Computed values

Within PBE+D3, tetragonal CuCl2 in P4/mmm is found to have a ⟨v_F⟩ of 4.295 10⁵ m/s. cubic TaW2Re in F-43m was studied in DFT-PBE, where its ⟨v_F⟩ equals 4.940 10⁵ m/s. Within DFT-PBEsol, hexagonal InBiS2 in P-6m2 (at p = 1.5 GPa) is found to have a ⟨v_F⟩ of 3.963 10⁵ m/s. Within LDA+SOC, tetragonal NaPb in P4/mmm (remark: doubtful) is found to have a ⟨v_F⟩ of 8.158 10⁵ m/s. tetragonal Fe2PdNi in P4/mmm ((001) biaxial strain, ε_∥ = +3%, ε_⊥ = 0) was studied in DFT-PBEsol (remark: doubtful), where its ⟨v_F⟩ equals 4.425 10⁵ m/s. Within DFT-PBEsol, orthorhombic Ru3Ir in Pmm2 (remark: doubtful) is found to have a ⟨v_F⟩ of 5.326 10⁵ m/s. Within PW91, Cu3Au-type Pt3Zn (remark: doubtful) is found to have a ⟨v_F⟩ of 3.791 10⁵ m/s. Within revPBE, hexagonal HfN in P63/mmc (remark: doubtful) is found to have a ⟨v_F⟩ of 4.939 10⁵ m/s. Within DFT (r2SCAN), BaSi in Cmcm (remark: doubtful) is found to have a ⟨v_F⟩ of 3.293 10⁵ m/s. cubic AgPb3 in Pm-3m was studied in DFT (LDA) (remark: doubtful), where its ⟨v_F⟩ equals 5.446 10⁵ m/s. L12 TaCo3 in Pm-3m was studied in DFT-PBEsol, where its ⟨v_F⟩ equals 2.639 10⁵ m/s. AgF in Fm-3m (on the lattice of NaF) was studied in r2SCAN+D4, where its ⟨v_F⟩ equals 2.287 10⁵ m/s. Within DFT-PBEsol, cubic LuIn3 in Pm-3m (-1.2% (001) biaxial strain) (remark: doubtful) is found to have a ⟨v_F⟩ of 7.135 10⁵ m/s. Within DFT-PBE, AuIn in P4/mmm (remark: doubtful) is found to have a ⟨v_F⟩ of 10.42 10⁵ m/s. Within vdW-DF2, tetragonal Nb2RuPt in P4/mmm is found to have a ⟨v_F⟩ of 3.877 10⁵ m/s. rhombohedral CdRuP2 in R3m was studied in DFT-PBE, where its ⟨v_F⟩ equals 3.538 10⁵ m/s. Within DFT-PBEsol, orthorhombic ScNbH2 in Pmmm (uniaxially strained by +0.8% along [100]) (remark: doubtful) is found to have a ⟨v_F⟩ of 3.197 10⁵ m/s. Within DFT-PBE, hexagonal TaNbP2 in P-6m2 (remark: doubtful) is found to have a ⟨v_F⟩ of 3.161 10⁵ m/s. Ag2CuSn in P-6m2 (on the lattice of Pd2CuSn) was studied in DFT-PBEsol (remark: doubtful), where its ⟨v_F⟩ equals 9.922 10⁵ m/s. Within PBE+D3(BJ), tetragonal KCuF2 in P4/mmm is found to have a ⟨v_F⟩ of 1.583 10⁵ m/s. cubic Co2FeAl in Fm-3m was studied in DFT-PBE, where its ⟨v_F⟩ equals 6.185 10⁵ m/s and its maximum local spin moment equals 2.643 μB. Experiment gives CoFe0.5Al0.5 (Pm-3m) an ordered moment of 2.68 μB (film, 10 nm, for Fe, 300 K, XMCD sum rules). MoAg in Cmmm was studied in DFT-PBEsol (remark: doubtful), where its ⟨v_F⟩ equals 5.085 10⁵ m/s. Within PBE+D3, rhombohedral Sb (-2.4% (0001) biaxial strain) is found to have a ⟨v_F⟩ of 6.202 10⁵ m/s, an energy relative to the unstrained structure of 10.83 meV atom⁻¹ and a mean biaxial stress (tension positive) of -2.117 GPa. Within DFT (LDA), L12 LaPb3 in Pm-3m (+2% biaxial strain in the (001) plane, other dimensions held) (remark: doubtful) is found to have a ⟨v_F⟩ of 5.091 10⁵ m/s. Within DFT-PBE, hexagonal Ni2SeS in P-6m2 (shear strain of +5.4% between the [1-100] and [0001] directions) is found to have a ⟨v_F⟩ of 3.635 10⁵ m/s, an energy relative to the unstrained structure of 0.154 meV atom⁻¹ and a shear component of the stress tensor of 0.112 GPa. Within WC, L12 Ag3Au (using the Ag3In cell parameters) (remark: doubtful) is found to have a ⟨v_F⟩ of 10.69 10⁵ m/s. trigonal HfWN2 in P3m1 was studied in LAK (remark: doubtful), where its ⟨v_F⟩ equals 2.126 10⁵ m/s. trigonal AgGaOS in P3m1 was studied in BLYP (remark: doubtful), where its ⟨v_F⟩ equals 2.483 10⁵ m/s. Within DFT-PBE, L10 AuAg (remark: doubtful) is found to have a ⟨v_F⟩ of 11.77 10⁵ m/s. trigonal YbSiCO in P3m1 was studied in DFT-PBEsol (remark: doubtful), where its ⟨v_F⟩ equals 1.807 10⁵ m/s. cubic Mg2TlCd in F-43m was studied in DFT (r2SCAN) (remark: doubtful), where its ⟨v_F⟩ equals 12.24 10⁵ m/s. Within DFT (r2SCAN), L12 LaSn3 in Pm-3m is found to have a ⟨v_F⟩ of 6.558 10⁵ m/s.